r2SCAN gives La2O2Cl5 (space group Cmmm, No. 65) an atomic volume of 49.6 Å3/atom.
EAM (force field) gives Ta3PdPt2 (space group P4/mmm, No. 123) (remark: doubtful: it relaxed to a cell whose proportions differ from the given one's by over 8%) an elastic stiffness c11 of 341.4 GPa, an elastic stiffness c12 of 76.97 GPa, an elastic stiffness c13 of 141.9 GPa, an elastic stiffness c33 of 244.9 GPa and an elastic stiffness c44 of 42.62 GPa.
r2SCAN gives Ge3Si3C2 (space group Pm, No. 6) a unit-cell parameter a of 5.948 Å, a lattice constant b of 3.515 Å, a cell length c of 6.205 Å, a mass density of 4.176 g cm⁻³, a ⟨dNN⟩ of 1.989 Å and a β angle of the conventional unit cell of 91.01 degrees.
HSE06 gives Nb3W2 (space group I4/mmm, No. 139) (remark: without LO-TO splitting) a highest-frequency Γ mode without LO–TO splitting of 253 cm-1.
TASK predicts that BeMg3S2Se2 (space group R3m, No. 160) (-2.25% biaxial (10-10) strain at constant perpendicular cell length) (remark: doubtful) has a me* of 0.42 m₀.
PET-OMat-S (machine-learned potential) gives Ir3Te2 (space group R32, No. 155) a frequency of the lowest Γ-point optical mode (negative values denote imaginary frequencies) of 84.47 cm-1.
MACE-MPA-0 (machine-learned potential) gives Sc5HfN5 (space group C2/m, No. 12) an atomic volume of 12.6 Å3/atom.
PBEsol predicts that K2LaYO4 (space group P2/m) has a strong optical absorption onset E_onset at 10 μm⁻¹ of 4.326 eV, an optical reflectance for 589 nm light of 11.76 %, a refractive index at a wavelength of 589 nm of 2.044, a k at 589 nm of 0.000, a refractive index at a wavelength of 193 nm of 2.211 and a k at 193 nm of 1.002.
PBEsol gives α-BaCu2Se2 an atomic volume of 21.0 Å3/atom. In the lab, BaCu2Se2 (Pnma) shows a volume of 21.75 Å³/atom (diffraction).
r2SCAN predicts that LaRu12B6 (space group R-3m, No. 166) has a unit-cell parameter a of 10.06 Å, a cell length c of 8.124 Å, a mass density of 9.916 g cm⁻³ and a ⟨dNN⟩ of 2.248 Å.
r2SCAN predicts that Cr4Ga (space group I4/m) has a density of electronic states g(E) within roughly 0.2 eV on either side of the Fermi level of 0.874 states/eV per atom.
HSE06 gives Co2Mn (space group I4/mcm, No. 140) a density of electronic states g(E) within roughly 0.2 eV on either side of the Fermi level of 0.354 states/eV per atom, a spin polarisation of the electronic states near the Fermi level of 7.94 % and a largest local spin magnetic moment μ_spin of 1.988 Bohr magnetons.
SevenNet-l3i5 (machine-learned potential) predicts that TiTaO4 (space group P2/c, No. 13) has a heat of formation of -2.86 eV/atom.
HSE06 predicts that BaAg2SiSe2Te2 (space group Fmm2, No. 42) (uniaxially strained by +2% along [001]) has a unit-cell parameter a of 10.12 Å, a lattice constant b of 10.63 Å, a cell length c of 8.827 Å, a mass density of 5.556 g cm⁻³, a ⟨dNN⟩ of 2.606 Å and a shortest center-to-vertex distance in the Si coordination polyhedron of 2.264 Å.
HSE06 predicts that MnFe5Ga4 (space group P4/mmm) (+3.38% shear strain between [100] and [001]) has a density of electronic states g(E) within roughly 0.2 eV on either side of the Fermi level of 0.263 states/eV per atom, a spin polarisation of the electronic states near the Fermi level of -13.00 %, a largest local spin magnetic moment μ_spin of 4.016 Bohr magnetons, a total energy per atom referenced to zero strain of 11.14 meV/atom and a σ_shear of 1.308 GPa.
PBEsol gives Y3ScO6 (space group R3) (+0.8% uniaxial strain along [0001]) an atomic volume of 13.6 Å3/atom.
r2SCAN gives InScGe2O7 (space group C2, No. 5) a mean bond length between the In site and its 6 nearest neighbours of 2.196 Å.
PBEsol predicts that sodium metaantimonate (space group Cmcm, No. 63) has a hole conductivity effective mass (directional harmonic mean) of 1.437 m₀.
optB86b-vdW predicts that Ru2NiGeSi2 (space group P4/mmm, No. 123) has an atomic volume of 12.6 Å3/atom.
r2SCAN predicts that Zr3Ge4 (space group Cmcm) (+2% biaxial strain in the (100) plane) has a longest Ge bond length in the first coordination shell of 3.018 Å and a strain perpendicular to the (100) plane of -1.608 %.
r2SCAN predicts that VCo4Ga3 (space group Cmcm, No. 63) (at 5 gigapascals) has an atomic volume of 11.4 Å3/atom.
r2SCAN predicts that Nb6AlAu (space group Pm-3, No. 200) has a theoretical Eg of 0.00 eV.
vdW-DF-cx predicts that ramsdellite titanium(IV) oxide (space group Pnma, No. 62) has a theoretical Eg of 2.56 eV. Experimentally, TiO2 (phase not stated) has a band gap of 3.05 eV (above 800 K).
HSE06 predicts that HfRhIn5 (space group P4/mmm, No. 123) (at 2 gigapascals) has a density of electronic states g(E) within roughly 0.2 eV on either side of the Fermi level of 0.298 states/eV per atom.